With PBEsol+DMFT, we obtain for zinc at the nickel position in ErNi2P2 [I4/mmm, #139] (25% Zn) a maximum dynamically screened moment of a d shell in the paramagnetic state of 0.041 μB and a maximum equal-time d-shell moment of 0.951 μB.
Calculations on SrGe2I5Br [Cm, #8] with r2SCAN+rVV10 yield an electron band mass of 0.54 m_e.
With r2SCAN, we obtain for the (100) surface of orthorhombic EuCrO3 (8.1 Å film) (remark: not the ground state) a total magnetic moment per atom of 1.80 μB/atom.
With LDA, we obtain for the (110) surface of triclinic copper tungstate [P-1, #2] (6.9 Å film) (remark: not the ground state; doubtful: it includes the strain energy of another functional's geometry) an E_surf of 1.11 J/m^2.
Calculations on Ga2AlAsS3 [Cm, #8] with LDA (remark: doubtful: it includes the strain energy of another functional's geometry) yield a formation energy from the elements of -0.70 eV/atom.
With LDA, we obtain for the (001) surface of Ca2GeS4 [Fddd, #70] (11.3 Å film) an ionization energy of 6.30 eV.
With PBEsol, we obtain for a thin film exposing the (11-20) face of PtAg3 (about 8 Å thick ({110} on the underlying cubic axes), with Au for the outermost Ag) (remark: doubtful) a D(E) averaged from about 0.2 eV below to about 0.2 eV above EF of 0.429 states/eV per atom.
With PBEsol, we obtain for the (100) surface of Co4Pt5Ni4 [I4/m, #87] (9.4 Å film) an E_surf of 2.87 J/m^2.
With MS-PBEl, we obtain for Ta2NbSe3 [R32, #155] a D(E) averaged from about 0.4 eV below to about 0.4 eV above EF of 0.688 states/eV per atom.
Calculations on the (110) surface of Y2SiSe [I41/amd, #141] (8.1 Å film) with r2SCAN yield a mean NN distance of 2.805 Å, an extent of the slab's atomic coordinates along the surface normal of 6.330 Å and a minimum interatomic distance of 2.746 Å.
With r2SCAN, we obtain for Ag substituting for Pt (next to 6 Pt and 6 Rh) in Rh3Pt5 [I4/mmm] (1 in 20) an a of 5.513 Å, a unit cell dimension c of 7.762 Å, a ⟨dNN⟩ (dopant site, 12-fold coordination) of 2.767 Å and a relative change in mean atomic volume of 0.298 %.
Calculations on the (0001) surface of Ru4Rh3 [P63/m] (6.4 Å film) with HSE06 yield a calculated band gap of 0.00 eV.
Calculations on the (11-20) surface of ruthenium (Ru) [R-3m, #166] (6.7 Å film) with HSE06 yield a calculated band gap of 0.00 eV. In the lab, bulk Ru (P63/mmc) shows a band gap of 0 eV (a metal, no gap).
With MACE-MPA-0 (machine-learned potential), we obtain for lanthanum disilicate (La2Si2O7) [C2/m, #12] a formation energy from the elements of -3.36 eV/atom.
With rSCAN, we obtain for Si2GeSn [P2/m, #10] a V/N of 24.2 Å^3/atom.
With r2SCAN, we obtain for the (100) surface of Mg6AuZn [I4/mmm, #139] (4.6 Å film) an E_surf of 0.82 J/m^2.